First-principles data

Crystal & Space group & System & Theory & Remark & Result & measured \\
\hline
TaSn$_{3}$SSe$_{7}$ & P3m1 & +1% biaxial strain in the (0001) plane, other dimensions held & rVV10 & - & density of states N(E) averaged over approximately E$_{F}$ ± 0.4 eV 0.273 states/eV per atom; elastic strain energy 2.128 meV atom⁻¹; half-trace of the in-plane stress tensor (compression negative) 1.261 GPa & - \\
Ta3Nb2Al6 & Cmmm & - & PBEsol & - & density of states N(E) averaged over approximately E$_{F}$ ± 0.4 eV 0.539 states/eV per atom & - \\
La$_{2}$Y$_{4}$Li$_{5}$Cd & I4/mmm & - & vdW-DF2 & - & density of states N(E) averaged over approximately E$_{F}$ ± 0.4 eV 1.234 states/eV per atom & - \\
LiGa$_{3}$ & Pm$\bar{3}$m & - & HISS & - & density of states N(E) averaged over approximately E$_{F}$ ± 0.4 eV 0.223 states/eV per atom & - \\
SnSi$_{5}$CGe$_{5}$ & P3m1 & - & HSE06 & - & density of states N(E) averaged over approximately E$_{F}$ ± 0.4 eV 0.063 states/eV per atom & - \\
Ge3Sc2Se3Te3 & R3m & +1.2% biaxial strain in the (0001) plane & TM & - & density of states N(E) averaged over approximately E$_{F}$ ± 0.4 eV 0.231 states/eV per atom & - \\
TiNb$_{2}$Mo$_{9}$ & Immm & - & PBEsol & - & density of states N(E) averaged over approximately E$_{F}$ ± 0.4 eV 0.553 states/eV per atom; Hill shear modulus 108.1 GPa; E$_{Hill}$ 283.5 GPa; Poisson's ratio (Voigt–Reuss–Hill average) 0.311; aggregate compressional wave velocity V$_{P}$ 6.366 km/s; speed of sound (shear waves, polycrystal) 3.335 km/s & - \\
CaMn$_{2}$P$_{2}$ & I4/mmm & spins alternating (001) planes & SOGGA11 & - & density of states N(E) averaged over approximately E$_{F}$ ± 0.4 eV 0.883 states/eV per atom; largest on-site spin moment 0.870 μB & CaMn2P2 (P-3m1): ordered moment = 4.2 μB (single crystal, for Mn, 6 K, single-crystal neutron diffraction) \\
Pd$_{3}$AuIn$_{5}$Sn$_{3}$ & Cm & on the lattice of Cu3AuIn5Sn3 & HSE03 & - & density of states N(E) averaged over approximately E$_{F}$ ± 0.4 eV 0.305 states/eV per atom & - \\
Au9AgIn2 & P4/mmm & - & vdW-DF2 & - & density of states N(E) averaged over approximately E$_{F}$ ± 0.4 eV 0.327 states/eV per atom & - \\
Pd$_{4}$In$_{3}$ & R$\bar{3}$ & - & BEEF-vdW & - & density of states N(E) averaged over approximately E$_{F}$ ± 0.4 eV 0.383 states/eV per atom & - \\
AgNi$_{8}$In$_{3}$ & R3m & at 7.5 GPa & PBEsol & - & density of states N(E) averaged over approximately E$_{F}$ ± 0.4 eV 1.022 states/eV per atom & - \\
CrPt5 & Pm & -1.2% uniaxial strain along [010] & r2SCAN & - & density of states N(E) averaged over approximately E$_{F}$ ± 0.4 eV 1.178 states/eV per atom; largest on-site spin moment 3.107 μB & - \\
Ru6Al2GaB6 & C2/m & on the lattice of Fe6Al2GaB6 & r2SCAN & - & density of states N(E) averaged over approximately E$_{F}$ ± 0.4 eV 0.472 states/eV per atom & - \\
TaNbVWTe$_{8}$ & Cm & +3% biaxial strain in the (100) plane & HSE06 & - & density of states N(E) averaged over approximately E$_{F}$ ± 0.4 eV 0.274 states/eV per atom; degree of spin polarisation around E$_{F}$ -0.17 %; largest on-site spin moment 2.041 μB & - \\
Mg$_{3}$Y$_{2}$CuAu & C2 & Amm2 order & optB88-vdW & - & density of states N(E) averaged over approximately E$_{F}$ ± 0.4 eV 0.625 states/eV per atom & - \\
Nb2Ga3Si & Fddd & - & r2SCAN & - & density of states N(E) averaged over approximately E$_{F}$ ± 0.4 eV 0.401 states/eV per atom & - \\
Mn$_{2}$Pd$_{4}$InSn & R$\bar{3}$m & spins ferromagnetic & vdW-DF-cx & - & density of states N(E) averaged over approximately E$_{F}$ ± 0.4 eV 0.474 states/eV per atom; degree of spin polarisation around E$_{F}$ -22.38 %; largest on-site spin moment 4.024 μB & - \\
V$_{2}$TiReS$_{8}$ & Pm & - & r2SCAN & - & density of states N(E) averaged over approximately E$_{F}$ ± 0.4 eV 0.449 states/eV per atom & - \\
TaMoN2 & Pmm2 & Pmm2 order with 50% unlike pairs & HISS & - & density of states N(E) averaged over approximately E$_{F}$ ± 0.4 eV 0.299 states/eV per atom & - \\
C₁₂H₁₆Cl₂AuN₄O₂ & No. 2 & +1.6% isotropic strain within the (001) plane & GAM & doubtful: the average over energy may be far from the value at the Fermi level itself, and can even change the other way & density of states N(E) averaged over approximately E$_{F}$ ± 0.4 eV 0.074 states/eV per atom & - \\
ordered Zr$_{0.5}$Ti$_{0.5}$Ta$_{6}$W & Fm$\bar{3}$ & +3% uniaxial strain along [110] & AM05 & - & density of states N(E) averaged over approximately E$_{F}$ ± 0.4 eV 1.014 states/eV per atom & - \\
CoNi5Cu10 & Cmmm & - & TM & - & density of states N(E) averaged over approximately E$_{F}$ ± 0.4 eV 0.941 states/eV per atom; degree of spin polarisation around E$_{F}$ -29.37 %; largest on-site spin moment 1.766 μB & - \\
In$_{6}$NSb$_{2}$PAs$_{2}$ & Cm & - & LDA & - & density of states N(E) averaged over approximately E$_{F}$ ± 0.4 eV 0.148 states/eV per atom & - \\
Mn$_{3}$Pd$_{2}$Ni & Imma & - & PBEsol & - & density of states N(E) averaged over approximately E$_{F}$ ± 0.4 eV 0.614 states/eV per atom; degree of spin polarisation around E$_{F}$ -38.86 %; largest on-site spin moment 3.819 μB & - \\
Cu$_{3}$Ag$_{6}$In$_{2}$ & C2/m & - & HSE12s+SOC & - & density of states N(E) averaged over approximately E$_{F}$ ± 0.4 eV 0.248 states/eV per atom & - \\
IrMn & P4/mmm & - & rMS-RPBEl & - & density of states N(E) averaged over approximately E$_{F}$ ± 0.4 eV 0.981 states/eV per atom; largest on-site spin moment 2.735 μB & - \\
Ga$_{5}$AlN$_{3}$As$_{3}$ & P3m1 & - & PBEsol & - & density of states N(E) averaged over approximately E$_{F}$ ± 0.4 eV 0.132 states/eV per atom & - \\
orthorhombic MnCoSi & - & -2% uniaxial strain along [010] & r2SCAN & - & density of states N(E) averaged over approximately E$_{F}$ ± 0.4 eV 0.331 states/eV per atom; degree of spin polarisation around E$_{F}$ -20.45 %; largest on-site spin moment 3.392 μB; elastic strain energy 3.519 meV atom⁻¹; uniaxial stress (+ tensile, − compressive) -4.181 GPa & unstrained MnCoSi (Pnma): ordered moment = 2.2 μB (for Mn, roughly, in the non-collinear state) \\
PtF$_{2}$ (platinum difluoride) & Pa$\bar{3}$ & - & PBEsol & - & density of states N(E) averaged over approximately E$_{F}$ ± 0.4 eV 0.650 states/eV per atom & - \\
Nb$_{5}$WC$_{3}$N$_{3}$ & P3m1 & -0.75% biaxial strain in the (10-10) plane & BEEF-vdW & - & density of states N(E) averaged over approximately E$_{F}$ ± 0.4 eV 0.386 states/eV per atom & - \\
Y$_{3}$Au$_{2}$Al$_{7}$ & R$\bar{3}$m & - & HSE06 & - & density of states N(E) averaged over approximately E$_{F}$ ± 0.4 eV 0.290 states/eV per atom & - \\